DFT results

Q: What does SOGGA give for Hf substituting for Ag in Ag2O3 in Fdd2 (1 in 12)?
A: The computed widest band gap in the vicinity of the Fermi level is 0.349 eV and the computed energy separation between the highest filled and lowest empty states is 0.000 eV.

Q: What does GW (G0W0 from r²SCAN) give for orthorhombic InAlPSb in P222₁ (remark: doubtful: differences from other cells or methods may come from unequal k-meshes, smearings or other settings)?
A: The computed widest band gap in the vicinity of the Fermi level is 0.847 eV and the computed energy separation between the highest filled and lowest empty states is 0.847 eV.

Q: What does HSE12s give for Na2PbI4 in Cmmm?
A: The computed widest band gap in the vicinity of the Fermi level is 3.539 eV and the computed energy separation between the highest filled and lowest empty states is 3.539 eV.

Q: What does HSE06 give for neutral F at an interstitial site (Fᵢ) in trigonal Rb₂LiAlH₆ in P3̄m1 (60-atom supercell)?
A: The computed widest band gap in the vicinity of the Fermi level is 2.443 eV, the computed energy separation between the highest filled and lowest empty states is 1.006 eV, the total spin moment ms of the cell is 1 μB and the maximum spin magnetic moment on a single atom is 0.082 μB.

Task: estimate the HSE06 result for tetragonal Ba₄PBiO in I4mm.
Answer: computed widest band gap in the vicinity of the Fermi level 1.126 eV and computed energy separation between the highest filled and lowest empty states 1.126 eV

Q: What does HSE06 give for In8PoS7Se4 in P1 (middle pair)?
A: The computed widest band gap in the vicinity of the Fermi level is 2.218 eV, the computed energy separation between the highest filled and lowest empty states is 2.218 eV and the binding energy Eb of the defect pair (negative for attraction) is 0.018 eV.

Q: What does HSE06+D3(BJ) give for substitutional As on the S site (As_S) (site 3 of 4) in trigonal Sn₅S₈Se₂ in P3̄m1 (on 1 of 24 sublattice sites)?
A: The computed widest band gap in the vicinity of the Fermi level is 0.653 eV, the computed energy separation between the highest filled and lowest empty states is 0.653 eV, the total spin moment ms of the cell is 1 μB and the maximum spin magnetic moment on a single atom is 0.378 μB.
When undoped SnS1.6Se0.4 (alloy, P-3m1) is measured, the optical gap is 1.9 eV (300 K, piezoreflectance).

Task: estimate the LC-ωPBE result for In5Ga3As5Sb3 in Cm (remark: doubtful: the cell isn't fully relaxed).
Answer: computed widest band gap in the vicinity of the Fermi level 3.640 eV and computed energy separation between the highest filled and lowest empty states 3.640 eV

Task: estimate the HSE06 result for a neutral Pb vacancy (V_Pb) (site 3 of 3) in trigonal Pb₆S₅Se in P3̄m1 (36-atom supercell).
Answer: computed widest band gap in the vicinity of the Fermi level 0.972 eV

Task: estimate the HSE06@PBE result for a neutral O vacancy (V_O) (site 1 of 3) in orthorhombic ditantalum pentoxide (Ta₂O₅) in Pbam (28-atom supercell).
Answer: computed widest band gap in the vicinity of the Fermi level 3.486 eV and computed energy separation between the highest filled and lowest empty states 1.169 eV
Experimentally, undoped Ta2O5 (Amm2) has a band gap of 4.0 eV (powder, diffuse reflectance).

Task: estimate the HSE06 result for tetragonal Cs₂HfBrI₅ in I4mm.
Answer: computed widest band gap in the vicinity of the Fermi level 3.002 eV and computed energy separation between the highest filled and lowest empty states 3.002 eV

Q: What does HSE06 give for orthorhombic Cs₂GeP₂ in Ibam?
A: The computed widest band gap in the vicinity of the Fermi level is 1.955 eV and the computed energy separation between the highest filled and lowest empty states is 1.955 eV.

Q: What does r2SCAN give for rhombohedral Ti₂Si₅C₇ in R3m?
A: The computed widest band gap in the vicinity of the Fermi level is 1.264 eV and the computed energy separation between the highest filled and lowest empty states is 1.264 eV.

Q: What does HSE06 give for rhombohedral CdHgS₂ in R3m?
A: The computed widest band gap in the vicinity of the Fermi level is 1.215 eV and the computed energy separation between the highest filled and lowest empty states is 1.215 eV.

Task: estimate the HSE06 result for monoclinic Sn₃Ge₄Si₅ in Pm.
Answer: computed widest band gap in the vicinity of the Fermi level 0.406 eV and computed energy separation between the highest filled and lowest empty states 0.406 eV

Q: What does PBE0 give for a neutral Se vacancy (V_Se) in orthorhombic BaAl₂Se₂Te₂ in Cccm (28-atom supercell)?
A: The computed widest band gap in the vicinity of the Fermi level is 2.800 eV and the computed energy separation between the highest filled and lowest empty states is 2.800 eV.

Q: What does PBEsol give for substitutional N on the O site (N_O) (next to 1 Ga and 2 Ta) in orthorhombic gallium orthotantalate (GaTaO₄) in Cmmm (on 1 of 16 sublattice sites) (remark: doubtful)?
A: The computed widest band gap in the vicinity of the Fermi level is 1.259 eV.
Experimentally, undoped GaTaO4 (P2/c) has a band gap of 4.61 eV (powder, diffuse reflectance).

Q: What does r2SCAN give for monoclinic Pb₅SnTe₆ in P2/m?
A: The computed widest band gap in the vicinity of the Fermi level is 0.770 eV and the computed energy separation between the highest filled and lowest empty states is 0.770 eV.

Q: What does HSE06 give for orthorhombic HfTiSi₂O₈ in C222?
A: The computed widest band gap in the vicinity of the Fermi level is 4.138 eV and the computed energy separation between the highest filled and lowest empty states is 4.138 eV.

Task: estimate the r²SCANh result for substitutional Br on the O site (Br_O) in reidite (zirconium(IV) silicate) (on 1 of 16 sublattice sites).
Answer: computed widest band gap in the vicinity of the Fermi level 3.744 eV, computed energy separation between the highest filled and lowest empty states 0.855 eV, total spin moment ms of the cell 1 μB and maximum spin magnetic moment on a single atom 0.519 μB
Measurements on undoped ZrSiO4 (I41/amd) find a band gap of 7.1 eV (estimate from synchrotron-excited luminescence spectra).

Q: What does HSE06 give for Ga substituting for Zn in AgZn2AlS4 in I-42m (1 in 8)?
A: The computed widest band gap in the vicinity of the Fermi level is 2.297 eV and the computed energy separation between the highest filled and lowest empty states is 0.000 eV.

Task: estimate the HSE06 result for C substituting for Si (site 2 of 3) in TiSi3O8 in P3 (1 in 9).
Answer: computed widest band gap in the vicinity of the Fermi level 6.047 eV and computed energy separation between the highest filled and lowest empty states 6.047 eV

Q: What does M06-SX give for substitutional Te on the Si site (Te_Si) in orthorhombic silicon(IV) sulfide (on 1 of 16 sublattice sites)?
A: The computed widest band gap in the vicinity of the Fermi level is 3.635 eV and the computed energy separation between the highest filled and lowest empty states is 3.635 eV.

Task: estimate the HSE06 result for a neutral Te vacancy in Zn3S2Te in R3m (24-atom cell).
Answer: computed widest band gap in the vicinity of the Fermi level 1.451 eV and computed energy separation between the highest filled and lowest empty states 1.451 eV

Q: What does r²SCAN+D3(BJ) give for neutral interstitial Sb (Sbᵢ) in monoclinic antimony sulphoiodide (SbSI) in C2/m (36-atom supercell)?
A: The computed widest band gap in the vicinity of the Fermi level is 0.722 eV and the computed energy separation between the highest filled and lowest empty states is 0.000 eV.
Experimentally, undoped SbSI (paraelectric orthorhombic Pnma) has a band gap of 1.89 eV (single crystal, 300 K, optical absorption spectroscopy).

Q: What does PBEsol give for Na2LaSbTe4 in P2/m?
A: The computed widest band gap in the vicinity of the Fermi level is 0.863 eV and the computed energy separation between the highest filled and lowest empty states is 0.863 eV.

Q: What does HSE06 give for substitutional Cd on the Li site (Cd_Li) (site 1 of 2) in orthorhombic Li₂TaO₃ in Fddd (doped with 6.25% cadmium)?
A: The computed widest band gap in the vicinity of the Fermi level is 1.337 eV.

Q: What does r²SCAN+rVV10 give for a neutral As vacancy (V_As) in triclinic NaNiAsO₄ in P1̄ (42-atom supercell) (remark: doubtful)?
A: The computed widest band gap in the vicinity of the Fermi level is 0.918 eV.

Task: estimate the PBEsol result for Sn substituting for P in Al8PAs6Sb in Pmm2 (1 in 4).
Answer: computed widest band gap in the vicinity of the Fermi level 0.427 eV and computed energy separation between the highest filled and lowest empty states 0.000 eV

Task: estimate the PBEsol result for substitutional Bi on the Si site (Bi_Si) in orthorhombic Mg₂GeSiN₄ in Pmn2₁ (on 1 of 4 sublattice sites).
Answer: computed widest band gap in the vicinity of the Fermi level 1.195 eV and computed energy separation between the highest filled and lowest empty states 0.000 eV

Q: What does DD-r²SCANH give for B substituting for Al in ZnAlSiN3 in P1 (1 in 6)?
A: The computed widest band gap in the vicinity of the Fermi level is 5.614 eV and the computed energy separation between the highest filled and lowest empty states is 5.614 eV.

Q: What does HSE06+D3(BJ) give for substitutional Si on the As site (Si_As) in monoclinic Sb₂AsS₂ in C2/m (on 1 of 6 sublattice sites)?
A: The computed widest band gap in the vicinity of the Fermi level is 0.589 eV and the computed energy separation between the highest filled and lowest empty states is 0.000 eV.